First-principles data

## Mg₂Ta₂O₇ (P2₁/c, monoclinic)
r²SCAN results
bulk modulus: 86 GPa

## Mg₂Zr₅O₁₂(111) (P1, triclinic)
r²SCAN results
γ_surf: 1.13 J m-2

## Ti₅Al₂C₃ MAX phase, Si in dilute solid solution
r²SCAN results
solution energy of Si on the C site: 1.78 eV
C-site substitutional solution enthalpy of Si at solute saturation: 3.28 eV
volume change per Si atom substituting for C: 12.0 Å³

## MnRu4Ga3 (I4/mmm), (114) surface
RPBE results
remark: on (114), next to Mn and Ru
ΔE‡(N₂* dissociation, RPBE): 2.01 eV
dissociative adsorption barrier of gas-phase N₂ (RPBE): 1.54 eV
dissociative chemisorption energy of N₂ with fragments on neighbouring sites at the RPBE level: -1.61 eV
RPBE transition-state energy for N₂ dissociation: 1.544 eV

## ordered In₀.₅Ga₀.₅O (R3̄m, rhombohedral)
r2SCAN+rVV10 results
elongation of the equilibrium morphology: 1
flatness of the crystal's equilibrium form: 1.62
proportion of the equilibrium particle surface occupied by the dominant facet type: 27 %
weighted surface energy of the Wulff shape: 1.101 J m-2
E_f of a 5 nm nanoparticle: -1.587 eV per atom
equilibrium morphology sphericity: 0.89

## Ba₇SnNb₁₆O₄₈ (Fmm2, orthorhombic)
r2SCANh results
mean atomic volume: 13.9 Å^3/atom

## Sr₂Au₃Zn₅ (Ibam, orthorhombic)
r²SCAN results
ρ_calc: 8.68 g/cm³
decomposition energy (negative if stable): 17 meV per atom
cohesive energy Ec: 2.61 eV per atom
D(EF): 0.43 per eV per atom

## Mn₉Co₈ZnAl₁₈ (C2/m, monoclinic)
r²SCAN results
formation energy from the elements: -0.37 eV per atom

## CuNbO₃ (C2/m, monoclinic)
r2SCAN+rVV10 results
mean atomic volume: 13.3 Å^3/atom
expt.: volume = 13.54 Å³/atom (diffraction)

## Sr7SnTa32O88 (P312), gap: HSE06
the Bethe-Salpeter equation (on r2SCAN's bands) results
S1 exciton binding energy (BSE): 0.566 eV
exciton singlet–triplet splitting: 19.1 meV

## Y₃ScO₆ (Ia3̄, cubic), P on the O site (PO)
r2SCAN, against HSE06's band edges results
peak emission energy Eem of the defect: 2.42 eV
classical barrier for nonradiative carrier capture: 1.63 eV

## C₄N₆ (Cmce, orthorhombic)
r2SCAN+rVV10 results
ρ_calc: 1.65 g/cm³
decomposition energy (negative if stable): 712 meV per atom
cohesive energy Ec: 5.28 eV per atom

## CuBe₂GaTe₄ (I4̄2m, tetragonal)
the study of doping limits (r2SCAN, against HSE06's band edges) results
n-type doping limit below the conduction band minimum: 0.74 eV
E_pin(p-type) − E_VBM: 0.01 eV
max(n-type doping limit below CBM, p-type doping limit above VBM): 0.74 eV

## Sc₅Zr₄N₁₀ (C2/m, monoclinic)
r²SCAN results
total magnetic moment per atom: 0.00 μB/atom

## PtZn7Ge8As12P4 (P1)
r²SCAN results
formation energy from the elements: -0.21 eV per atom

## YCoOs (Imma, orthorhombic)
r²SCAN results
modulus of elasticity in shear: 57 GPa
Young's modulus of elasticity: 152 GPa

## Sr₂PtZn (R3m, rhombohedral)
rev-vdW-DF2 results
formation energy from the elements: -0.61 eV per atom

## TiTe₃ (P2₁/m, monoclinic)
r2SCAN+rVV10 results
interlayer sliding barrier: 2.19 meV/Å²
interlayer sliding barrier (at the harder gap if there are two): 2.19 meV/Å²

## ζ-Mn2N (Pbcn)
r²SCAN results
total magnetic moment per atom: 0.00 μB/atom

## Ti₂InN MAX phase
PBEsol results
calculated VBM–CBM gap: 0.00 eV
expt.: band gap = 0 eV (Cr2AlC type, a metal, no gap)

## Mg₄NiO₄(OH)₂ (P3̄m1, trigonal)
r2SCAN+U+rVV10 results
ρ_calc: 3.73 g/cm³
decomposition energy (negative if stable): 24 meV per atom

## LaPO₄ (P2₁/c, monoclinic)
HSE06 results
calculated direct gap Eg^dir: 7.61 eV
expt.: band gap = 8.7 eV

## CdPbSbP (Cc, monoclinic)
r2SCAN+rVV10 results
E_form of the lowest-energy stoichiometric antisite pair: 0.45 eV

## RhTe₇Se₃₂(110) (P1, triclinic)
r2SCAN+rVV10 results
remark: perhaps lowered by a distortion
γ_surf: 0.21 J m-2